DFT results

| formula | space group | system | measured | functional | remark | VBM depth below vacuum [eV] |
|---|---|---|---|---|---|---|
| InGa3Se3S | - | Fe substituting for Ga (next to 1 In, 1 S and 2 Se) in a sheet, 1 in 12 | - | HISS | - | 6.66 |
| Pb5CdS6 | C2/m | (010) surface, 6.2 Å film | - | HSE06 hybrid DFT | - | 4.44 |
| Cd2OSe | Pnma | (100) surface, 9.0 Å film | - | HSE06 hybrid DFT | - | 5.18 |
| CsCuF₃ (100) | P4/mbm, #127 | t_film = 6.4 Å | - | HSE06 hybrid DFT | doubtful: this k-mesh is coarse for a metal | 7.85 |
| Ga₆P₅Sb (010) | Cm, #8 | t_film = 11.7 Å | - | mBEEF | - | 5.21 |
| delafossite ScCuO₂ (112̄0) | R3̄m, #166 | t_film = 4.8 Å | - | HISS | - | 5.26 |
| γ′-GaSe | R3̄m, #166 | 2D form, 2-layer | GaSe (P-6m2): ionisation energy = 5.4 eV (ultraviolet photoemission in ultrahigh vacuum) | HSE06+D3 | - | 5.98 |
| rhombohedral GaF₃ (101̄0) | - | t_film = 5.8 Å | - | r2SCAN meta-GGA | - | 10.29 |